Simulation summary

Within PBE0@PBE, zhangpeishanite (BaFCl) is found to have a calculated energy gap of 7.65 eV. Within PBEsol0, a neutral Sc vacancy in ScAlN2 (P3m1) (36-atom cell) is found to have a calculated largest gap near E$_{F}$ of 2.325 eV, a calculated gap between the highest occupied and lowest unoccupied levels of 1.655 eV, a total magnetic moment per cell of 3 μB and a maximum local spin moment of 0.558 μB. Within SevenNet-l3i5 (machine-learned potential), RuCoGeSi (P2$_{1}$) is found to have a mean atomic volume of 13.0 Å³/atom. A S dopant on a Br site (S$_{\mathrm{Br}}$) (2-fold site) in Cd$_{2}$YBiO$_{4}$Br$_{2}$ (Pm) (12.5% S doping) was studied in GGA-PBEsol, where its a-axis length equals 6.511 Å, its lattice constant b equals 4.169 Å, its unit-cell parameter c equals 7.659 Å, its average distance from the dopant site to its nearest neighbor equals 2.508 Å and its volumetric strain based on volume per atom equals -1.167 %. WMoSe$_{2}$Te$_{2}$ (P$\bar{6}$m2) was studied in PBE0, where its calculated largest gap near E$_{F}$ equals 1.945 eV and its calculated gap between the highest occupied and lowest unoccupied levels equals 1.945 eV. Within r²SCAN, LaB12 (Fm-3m) is found to have an a-axis length of 7.627 Å. Within PET-OMat-S (machine-learned potential), the (010) surface of palladium platinum germanide Pd$_{2}$Pt$_{4}$Ge$_{3}$ (Amm2) (film thickness 5.8 Å) is found to have a surface energy per unit area of 1.23 J m-2. A neutral H interstitial in RuAl2 (I4/mmm) (27-atom cell) was studied in GGA-PBEsol (remark: doubtful), where its total magnetic moment per cell equals 0.001 μB and its maximum local spin moment equals 0.000 μB. Within GGA-PBE, a Hg dopant on an Al site (Hg$_{\mathrm{Al}}$) in copper indium aluminum oxide Cu$_{2}$InAlO$_{4}$ (P$\bar{1}$) (1 of 4 replaced) is found to have an a-axis length of 3.218 Å, a lattice constant b of 5.533 Å, a unit-cell parameter c of 6.066 Å, a doped-site bond distance d$_{avg}$, averaged over the 6 nearest neighbours of 2.413 Å and a volumetric strain based on volume per atom of 5.070 %. the hafnium molybdenum tungsten nitride Hf$_{3}$MoW$_{2}$N$_{6}$ (P3) was studied in r²SCAN (remark: doubtful: it includes the strain energy of another functional's geometry), where its enthalpy of mixing ΔH$_{mix}$ from the P$\bar{6}$ end members HfWN$_{2}$ and HfMoN$_{2}$ equals 1.648 meV/atom. h-scandium(III) nitride (P6$_{3}$/mmc) was studied in LDA, where its mean atomic volume equals 12.8 Å³/atom. When ScN (Fm-3m) is measured, the volume is 10.94 Å³/atom (diffraction). the (11$\bar{2}$0) InGaPAs surface (P3m1) (film thickness 8.1 Å) was studied in GGA-PBEsol, where its valence band maximum below the vacuum level equals 5.28 eV. the (0001) hexagonal lanthanum sesquioxide surface (P$\bar{3}$m1) (film thickness 18.1 Å) was studied in GGA-PBE, where its EA equals 1.36 eV. Experiment gives La2O3 (P-3m1) an electron affinity of 1.9 eV. Within WC, Ba substituting for Rb in KRbAu2 (Fm-3m) (25% Ba) is found to have a calculated gap between the highest occupied and lowest unoccupied levels of 0.000 eV. Within GGA-PBEsol, the (001) pyrite ferrous disulfide surface (film thickness 10.7 Å) (remark: doubtful) is found to have an EA of 4.41 eV. Within GGA-PBE, a neutral native Te interstitial (Te$_{\mathrm{i}}$) in ordered Cd$_{0.5}$Zn$_{0.5}$Te (P3m1) (periodic cell with 36 atoms) is found to have a max. displacement of host atoms of 1.538 Å. Within PBE+D3, tripotassium phosphide (P6$_{3}$/mmc) (remark: doubtful: it includes the strain energy of another functional's geometry) is found to have a formation energy per atom of -0.27 eV atom⁻¹. An In dopant on a Sn site (In$_{\mathrm{Sn}}$) (next to 3 Ge and 1 Si) in Sn$_{2}$SiGe$_{3}$ (P3m1) (1 of 8 replaced) was studied in GGA-PBEsol, where its N(E) within ~0.4 eV of E$_{F}$ equals 0.148 states/eV per atom. Within LDA, auricupride (AuCu$_{3}$) is found to have a N(E) within ~0.4 eV of E$_{F}$ of 0.293 states/eV per atom. A nanosheet of MnPSeS$_{2}$ was studied in HSE06 (remark: not the ground state), where its magnetization M equals 1.00 μB per atom. Within GGA-PBEsol, the (110) zinc-blende tin monocarbide surface (hydrogen-terminated film, 3.6 Å thick) is found to have a film thickness t between the outermost non-hydrogen atom centers of 1.790 Å and a closest contact distance among atoms other than hydrogen of 2.154 Å. Within GGA-PBE, pyrite-type palladium diselenide is found to have an a-axis length of 6.268 Å, a crystal density of 7.131 g/cm3, a mean nearest-neighbour distance of 2.503 Å and a shortest interatomic distance of 2.441 Å. Measurements on PdSe2 (distorted pyrite-type orthorhombic, Pbca) find a density of 6.77 g/cm³. The (001) surface of cesium silver chloride CsAgCl$_{2}$ (Cmcm) (film thickness 11.6 Å) was studied in GGA-PBE, where its mean nearest-neighbour distance equals 2.811 Å, its extent of the slab's atomic coordinates along the surface normal equals 9.225 Å and its shortest interatomic distance equals 2.532 Å. Within r²SCAN, a neutral P antisite on the In site (P$_{\mathrm{In}}$) in InGaPSb (P3m1) (biaxially strained by -2.4% in the (0001) plane (ordered-cell indices), supercell of 36 atoms) is found to have a calculated gap between the highest occupied and lowest unoccupied levels of 0.086 eV.